First-principles data

- Sc-Ru-Pd compound Sc2RuPd [No. 123], (110) surface, 6.8 Å thin film: HSE06 D(E) averaged from about 0.2 eV below to about 0.2 eV above EF 0.470 states/eV per atom
- ScZr2Bi [Cmcm], (110) surface, 8.3 Å film: SG4 D(E) averaged from about 0.2 eV below to about 0.2 eV above EF 1.343 states/eV per atom
- MoPd2 [Cmcm], (100) surface, 8.2 Å film: HSE06 D(E) averaged from about 0.2 eV below to about 0.2 eV above EF 0.707 states/eV per atom
- LaNiGa [P63/mmc], (11-20) surface, 6.4 Å film: HSEsol D(E) averaged from about 0.2 eV below to about 0.2 eV above EF 0.834 states/eV per atom
- hafnium carbide (Hf3C2) [No. 166]: HSE06 D(E) averaged from about 0.2 eV below to about 0.2 eV above EF 0.398 states/eV per atom
- Mg-La-Co compound MgLa2Co2 [No. 127]: HSEsol+SOC D(E) averaged from about 0.2 eV below to about 0.2 eV above EF 0.670 states/eV per atom
- TiMo2S5Se [Cm]: LDA D(E) averaged from about 0.2 eV below to about 0.2 eV above EF 0.381 states/eV per atom
- Ni-Au-In compound NiAuIn4 [No. 123], (101) surface, 7.3 Å thin film: GGA-PBEsol D(E) averaged from about 0.2 eV below to about 0.2 eV above EF 0.513 states/eV per atom
- InAlBSb3 [Imm2], (010) surface, 6.2 Å film: r2SCAN+D3(BJ) D(E) averaged from about 0.2 eV below to about 0.2 eV above EF 0.190 states/eV per atom
- Nb-Mn compound Nb6Mn7 [No. 166], (10-11) surface, 4.1 Å thin film: GGA-PBEsol D(E) averaged from about 0.2 eV below to about 0.2 eV above EF 1.277 states/eV per atom
- Heusler AlCo2Nb: SOGGA D(E) averaged from about 0.2 eV below to about 0.2 eV above EF 0.353 states/eV per atom, average electron speed at the Fermi level 3.067 10⁵ m/s, spin polarization ratio near the Fermi energy 50.84 %, largest atomic spin magnetic moment 1.003 Bohr magnetons [expt.: ordered moment = 0.67 μB (for Co)]
- chromium arsenide (Cr2As) [No. 129]: LDA (remark: doubtful) D(E) averaged from about 0.2 eV below to about 0.2 eV above EF 0.821 states/eV per atom, spin polarization ratio near the Fermi energy -35.29 %, largest atomic spin magnetic moment 1.157 Bohr magnetons [expt.: ordered moment = 1.34 μB (for Cr, neutron diffraction)]